We ran r2SCAN+rVV10 on F6Hg2InNb [R3, rhombohedral] and found that its transparency bandwidth above the lowest plasmon energy is 1.77 eV, its width of the photon-energy range with indefinite permittivity is 1.59 eV, its chroma C* is 7, its L* is 75, its redness (a*) is 7 and its CIELAB yellow-blue coordinate b* is 2.

When potassium hexafluoroarsenate(V) (KAsF6) [R-3, rhombohedral] is calculated with r2SCAN+rVV10, the volume is 13.2 Å^3/atom. In experiments on it, the volume is 14.17 Å³/atom (291 K, diffraction).

We ran r2SCAN with independent particles and HSE06's gap, where absorption reaches 1 per μm on BaHf2O6Sn [R3m, rhombohedral] (remark: by direct transitions alone, 0.20 eV above the indirect gap) and found that its photon energy at which the absorption coefficient reaches 1 μm⁻¹ is 4.56 eV.

When CsF6KMg2 [Fm-3m, cubic] (compare: mixture) is calculated with BEEF-vdW, the BEEF-vdW formation energy is -3.354 eV atom⁻¹, the formation energy uncertainty from the BEEF-vdW ensemble is 0.269 eV atom⁻¹, the ensemble spread of the energy of decomposition into competing phases is 28 meV/atom and the fraction of the ensemble in which it is lower in energy than the mixture of competing phases is 4 %.

When YCoGa2 [Cmcm] is calculated with DFT (PBEsol), the square-wire resistivity ρ (w = 8 nm, T = 300 K) is 46.3 μΩ cm.

When CaF27Lu6Rb7 [Imm2, orthorhombic] is calculated with DFT (r2SCAN), the volume is 19.9 Å^3/atom.

We ran DFT (r2SCAN) on AlB2Ru2 [Cmmm, orthorhombic] (spin-unpolarized) and found that its volume is 10.5 Å^3/atom.

We ran r2SCAN+rVV10 on CsNaTiO3 [Cmcm] and found that its volume is 15.5 Å^3/atom.